Simulation summary

* 19H-SiC, (10-10) plane strained biaxially by +1%: DFT-r2SCAN mean atomic volume 10.5 Å^3/atom [experiment: unstrained SiC (P3m1): volume 10.34 Å³/atom (diffraction)]
* monoclinic ZrTiN2O (space group Cm, no. 8), external pressure of 5 GPa: DFT-PBEsol mean atomic volume 10.6 Å^3/atom
* tetragonal SrO2 (space group I4/mmm, no. 139), external pressure of 4 GPa: rev-vdW-DF2 mean atomic volume 13.5 Å^3/atom [experiment: SrO2 (I4/mmm) at ambient pressure: volume 13.76 Å³/atom (diffraction)]
* MnP-type NiGe, (010) plane strained biaxially by +1%: PET-OMAD-S (machine-learned potential) mean atomic volume 13.2 Å^3/atom [experiment: unstrained NiGe (Pnma): volume 13.40 Å³/atom (diffraction)]